Computed values

| formula | space group | case | functional | remark | result | measured |
|---|---|---|---|---|---|---|
| monoclinic OsPb2Br6 | P21/c, #14 | - | r2SCAN+rVV10 | - | density 7.21 g/cm³; energy above competing phases 139 meV/atom; cohesive energy 3.26 eV/atom | - |
| tetragonal BaAg2SiSe4 | I-42m, #121 | - | DFT-HSE06 | - | volume 26.5 Å³ per atom | - |
| trigonal InTl5Te3 | P31m, #157 | - | r2SCAN+rVV10 | - | formation energy -0.31 eV per atom | - |
| SrLa2O4 | I-42d | - | DFT-HSE06 | - | theoretical band gap 5.36 eV | - |
| monoclinic Mn7Co3O16 | Pm, #6 | - | r2SCAN+U | - | formation energy -1.77 eV per atom | - |
| FePdSb4 | P2/m | - | DFT-r2SCAN | - | net magnetic moment 0.00 μB per atom | - |
| alpha-SnSe | - | - | r2SCAN+rVV10 | - | theoretical band gap 0.21 eV | band gap 0.9 eV (Pnma, indirect) |
| tetragonal Bi5Ca2 | P4/mbm, #127 | - | DFT-r2SCAN | - | volume 32.0 Å³ per atom | - |
| orthorhombic AuLuGe | Pnma, #62 | - | DFT-r2SCAN | - | volume 19.4 Å³ per atom | AuLuGe (P63mc): volume 19.68 Å³/atom (diffraction) |
| Cr2O3F3 | Fdd2 | - | r2SCAN+rVV10 | - | net magnetic moment 0.38 μB per atom | - |
| trigonal HfAg2F6 | P-3m1, #164 | - | DFT-HSE06 | - | volume 15.7 Å³ per atom | - |
| Bi2GaTe3Cl3 | R-3 | no spin | r2SCAN+rVV10 | - | theoretical band gap 1.64 eV | - |
| hexagonal Bi3Au2TiLa3 | P63/mcm, #193 | - | r2SCAN+rVV10 | - | density 10.07 g/cm³; energy above competing phases 181 meV/atom; cohesive energy 4.50 eV/atom; states at Fermi level 0.59 per eV per atom | - |
| AgFeF5 | C2/m | - | r2SCAN+U | - | theoretical least direct gap 1.04 eV | - |
| tetragonal TbNaO2 | I41/amd, #141 | - | DFT-HSE06 | 4f moments left out | net magnetic moment 0.00 μB per atom | - |
| orthorhombic Cu2Rb3Cl7 | Ccce, #68 | - | DFT-HSE06 | - | net magnetic moment 0.00 μB per atom | - |